[PBEsol] RbCaSbI6 in P312 (remark: doubtful): hole effective mass (harmonic mean over directions) = 4.715 mₑ
[MACE-MPA-0+D3(BJ) (machine-learned potential)] SnTi3O8 in Immm, No. 71: volume = 11.0 Å3/atom
[rVV10] PtMoHfS6 in P3m1, No. 156: bulk modulus = 47 GPa
[HSE03] omega-Zr in P6/mmm: volume = 23.1 Å3/atom [experiment: Zr (Im-3m): volume = 23.72 Å³/atom (diffraction)]
[r2SCAN] Pb3HgS3Se in Pmmm, No. 47 (remark: without LO-TO splitting): highest Γ-point phonon frequency = 201 cm⁻¹
[r2SCAN] BiScS3 in R3c, No. 161, uniaxial strain ε = +1.6% along [1-100]: energy difference ΔE with respect to the unstrained lattice = 1.207 meV/atom, uniaxial normal stress (compression negative) = 1.006 GPa
[LDA] GaBNAs in P-6m2, No. 187 (remark: doubtful: the gap is so narrow that the bands may be inverted): hole effective mass (harmonic mean over directions) = 0.176 mₑ
[HISS] CuTi5 in Cmmm, No. 65: calculated energy gap = 0.00 eV